DFT (PBE) run on Ge5SiN8 [I-4], -1.5% biaxial strain in the (001) plane finished: average volume per atom = 11.1 Å³ per atom
r2SCAN meta-GGA run on orthorhombic Ga2 Hg1 S4 [Ama2], +2.4% biaxial strain in the (001) plane, other dimensions held finished: mean biaxial stress (tension positive) = 1.917 GPa
MACE-MPA-0 (machine-learned potential) run on GaP [R-3m], +1.2% biaxial strain in the (0001) plane finished: average volume per atom = 21.0 Å³ per atom [measured: unstrained GaP (F-43m): volume = 20.24 Å³/atom (diffraction)]
PET-OMat-S (machine-learned potential) run on tetragonal Co1 Fe6 Pt1 [P4/mmm] finished: average volume per atom = 12.3 Å³ per atom
r2SCAN meta-GGA run on orthorhombic Br3 Cs1 Cu2 [Cmcm], +0.5% uniaxial strain along [010] finished: lattice parameter a = 9.667 Å, b = 12.69 Å, c = 5.761 Å, crystal density = 4.697 g/cc, nearest-neighbor distance averaged over all atoms = 2.670 Å, shortest Cs–neighbor distance in the first coordination shell = 3.672 Å [measured: Br3 Cs1 Cu2 (Cmcm): a = 9.871, b = 12.348, c = 5.813 Å (diffraction, on the paper's own axes)]
GFN1-xTB (tight binding) run on orthorhombic Al1 As3 Ga2 [C2221] finished: compression modulus = 59 GPa
r2SCAN meta-GGA run on orthorhombic F3 Mn1 O1 Rb1 [Pbam] finished: magnetic moment = 0.50 μ_B/atom
revPBE run on TaC [F-43m] finished: compression modulus = 221 GPa [measured: TaC (Fm-3m): bulk modulus = 344 GPa (room-temperature experiment of Brown et al. 1966)]
GFN1-xTB (tight binding) run on NbS2, sheet, +1% biaxial strain in its plane finished: computed band gap E_g = 0.00 eV
r2SCAN meta-GGA run on trigonal Au2 Br1 Cl1 [P3m1] finished: computed smallest direct gap = 0.280 eV
PET-OMAD-S (machine-learned potential) run on tetragonal Al1 Ga1 Sb2 [P-4m2] (remark: without LO-TO splitting) finished: highest optical phonon frequency at Γ = 322 cm^-1
DFT-LDA run on Y2ScInN4 [P2/m], -0.8% biaxial strain in the (001) plane finished: directional harmonic mean hole mass ⟨1/m_h*⟩⁻¹ = 0.406 m0, energy relative to the unstrained structure = 2.124 meV/atom, mean biaxial stress (tension positive) = -3.367 GPa
DFT (PBE) run on monoclinic Lu1 O7 Si2 Y1 [C2] finished: enthalpy of formation = -3.17 eV/atom
PET-OMat-S (machine-learned potential) run on cubic Br3 Ga1 In3 [Pm-3m] finished: softest optical mode frequency at q = 0 (negative if unstable) = 23.82 cm^-1
SevenNet-l3i5 (machine-learned potential) run on trigonal Ga3 S1 Te2 [P-3m1] finished: compression modulus = 45 GPa
r2SCAN+rVV10 run on orthorhombic Ba3 O9 Sn1 Ti2 [Cmmm] finished: computed band gap E_g = 2.69 eV
DFT (PBE) run on trigonal Cd3 S5 Se1 Zn3 [P3m1] (remark: doubtful: it includes the strain energy of another functional's geometry) finished: enthalpy of formation = -0.70 eV/atom
MACE-MPA-0 (machine-learned potential) run on monoclinic Ag1 Co2 Cu1 [Cm] finished: enthalpy of formation = 0.30 eV/atom
DFT (PBEsol) run on InSbO2 [R-3m], on the lattice of InNbO2 (remark: doubtful) finished: D(E) averaged from about 0.2 eV below to about 0.2 eV above E_F = 0.203 states/eV per atom, average band velocity magnitude at E_F = 3.919 10⁵ m/s
r2SCAN+SOC run on tetragonal Ca1 O8 Pb1 W2 [I-4], at 15 GPa finished: average volume per atom = 12.2 Å³ per atom
PET-OMAD-S (machine-learned potential) run on trigonal C3 Si3 Sn2 [P3m1] finished: average volume per atom = 16.9 Å³ per atom
DFT (PBEsol) run on tetragonal Ba2 Fe1 Mo1 Se6 [I4/m] (remark: doubtful) finished: crystal density = 6.133 g/cc, nearest-neighbor distance averaged over all atoms = 2.605 Å, lattice parameter a = 6.434 Å, c = 11.78 Å, average Fe-site bond length (4 nearest neighbors) = 2.349 Å
r2SCAN meta-GGA run on tetragonal Hf3 O8 Zr1 [P-4m2] finished: lattice parameter a = 3.571 Å, c = 10.38 Å, crystal density = 9.471 g/cc, nearest-neighbor distance averaged over all atoms = 2.057 Å
DFT (PBEsol) run on B2 MgAg, -0.75% biaxial strain in the (111) plane finished: average volume per atom = 17.5 Å³ per atom [measured: unstrained MgAg (Pm-3m): volume = 17.64 Å³/atom (diffraction)]
r2SCAN+D3(BJ) run on cubic Cs2 F6 Si1 [Fm-3m], +2% uniaxial strain along [111] finished: energy relative to the unstrained structure = 0.484 meV/atom, stress along the uniaxial loading direction (positive for tension) = 0.402 GPa
PET-OMat-S (machine-learned potential) run on Ga3AlO6 [R3], +1% biaxial strain in the (0001) plane finished: energy relative to the unstrained structure = 2.644 meV/atom, mean biaxial stress (tension positive) = 4.291 GPa
DFT-LDA run on Zr4CoIr3Sb4 [P-43m] finished: average volume per atom = 19.8 Å³ per atom
DFT-LDA run on rhombohedral Al3 Au1 Hf2 [R-3m], +2.4% biaxial strain in the (11-20) plane, other dimensions held finished: D(E) averaged from about 0.2 eV below to about 0.2 eV above E_F = 0.708 states/eV per atom, energy relative to the unstrained structure = 20.41 meV/atom, mean biaxial stress (tension positive) = 7.759 GPa
PET-OMAD-S (machine-learned potential) run on trigonal Ge2 Pb1 Si1 [P3m1] finished: elastic modulus C44 = 17.08 GPa
optB88-vdW run on trigonal Ag2 H8 Si1 Zn1 [P3m1] (remark: doubtful: it includes the strain energy of another functional's geometry) finished: enthalpy of formation = 0.38 eV/atom
DFT (PBEsol) run on MgCdSSe [Pmm2] finished: average volume per atom = 25.3 Å³ per atom
r2SCAN meta-GGA run on HfZr3O8 [P-4m2] finished: average volume per atom = 11.2 Å³ per atom